1. ZrHf$_2$SiC$_4$ (11$\bar{2}$0) in P3m1, No. 156, 8.7 Å thick layer: DFT-PBEsol γ$_{surf}$ 1.8 J/m²
2. HfTa3 in P4/mmm: RPA@r2SCAN mixing energy relative to Ta and Hf in the Im$\bar{3}$m structure 61.46 meV atom⁻¹
3. Zn$_3$CdSe$_2$Te$_2$ (11$\bar{2}$0) in P3m1, No. 156, 6.3 Å thick layer: HISS (remark: doubtful: it includes the strain energy of another functional's geometry) γ$_{surf}$ 0.2 J/m²
4. Nb$_3$Ti$_7$, slab model of the (100) surface, approximately 13 Å thick, indexed in the ordered unit cell, with Ta on the outermost Ti sites: HISS work function 3.6 eV
5. TaGeSb (100) in P4/nmm, No. 129, 5.6 Å thick layer: DFT (LDA) density of states N(E) averaged over approximately E$_F$ ± 0.2 eV 0.823 states/eV per atom
6. RhNb$_4$Ta$_3$, slab model of the (110) surface, thickness ≈ 9 Å: DFT-r2SCAN density of states N(E) averaged over approximately E$_F$ ± 0.2 eV 1.138 states/eV per atom
7. GaNi$_4$Sc$_2$Ge$_3$ in P$\bar{4}$m2, No. 115, Sn at the Ga position (SnGa), 1 out of 4: GAM (remark: doubtful: it includes the strain energy of another functional's geometry) energy of substitution 0.8 eV
8. CuNiCo (100) in P4/nmm, No. 129, 4.9 Å thick layer: DFT-r2SCAN (remark: doubtful: it includes the strain energy of another functional's geometry) γ$_{surf}$ 2.3 J/m²
9. La$_2$Si$_2$O$_7$ in C2/m, No. 12: DFT-r2SCAN V/N 15 Å3/atom; vs lab value: La2Si2O7 (P-1): volume 13.17 Å³/atom (diffraction)
10. CoSr$_2$B$_2$O$_6$ in C2/m, No. 12, Lu at the Sr position (LuSr), 1 out of 6: HISS (remark: not the ground state; doubtful) calculated maximum gap around the Fermi energy 3.087 eV; vs lab value: undoped CoSr2B2O6 (C2/m): band gap 3.5 eV (powder, UV-vis diffuse reflectance)
11. Tl$_2$MgCl$_4$ in C2/m, No. 12, O at the Cl position (OCl) (2-fold site), 12.5% O-doped: DFT-HSE06 calculated maximum gap around the Fermi energy 2.458 eV, calculated energy separation between the highest filled and lowest empty states 2.458 eV, total spin moment per cell 1 Bohr magnetons, largest single-site spin moment (m$_{max}$) 0.854 Bohr magnetons
12. Au$_2$Ni$_2$Y$_2$La in P$\bar{1}$, No. 2: DFT-r2SCAN V/N 22 Å3/atom
13. GaZn$_2$Y$_9$ in Cmmm, No. 65: DFT-r2SCAN mean Ga–neighbor distance (8 nearest neighbors) 3.079 Å
14. TiZr$_4$HfN$_6$ in Pm, No. 6, neutral vacant N site (VN) (next to 2 Hf, 1 Ti and 3 Zr), 24-atom supercell, elemental reference states: AM05 (remark: doubtful: it includes the strain energy of another functional's geometry) formation energy E$_f$ 3.6 eV
15. Pd$_3$Sb$_2$ in Ibam, No. 72: DFT-PBEsol ΔE$_f$ -0.4 eV per atom
16. BaNi2Ge in R-3m, (11-20) surface, 8.2 Å film: TASK work function 2.4 eV